DFT results

zircon (ZrSiO4), under biaxial strain of -1% in the (110) plane by DFT (r2SCAN) -> strain normal to the (110) plane 1.195 %
Gd2Rh6BC [Fm-3m] by PBEsol+SOC -> calculated band gap 0.00 eV
Li3AlP2 [Ibam] by DFT (r2SCAN) -> calculated band gap 1.88 eV [measured: Li3AlP2 (Cmce): band gap = 2.45 eV (powder, UV-Vis reflectance)]
Sr2ZnTe2F2 [P-4m2], under biaxial strain of +2.4% in the (100) plane by DD-RSH-CAM -> calculated smallest direct gap 2.904 eV
LuAlO3 (LuAP) [Imma] by DD-PBE0 -> calculated smallest direct gap 6.857 eV
NaGaPH [P3m1] by DFT (LDA) -> hole mass (harmonic mean over directions) 0.294 m_e
half-Heusler titanium cobalt antimonide, under biaxial strain of +1.6% in the (001) plane by PET-OMAD-S (machine-learned potential) -> energy relative to the unstrained cell 7.455 meV/atom, mean in-plane stress, positive in tension 4.441 GPa
hcp Ir [P63/mmc] by PET-OMAD-S (machine-learned potential) -> volume 14.0 Å³ per atom [measured: Ir (Fm-3m): volume = 14.15 Å³/atom (diffraction)]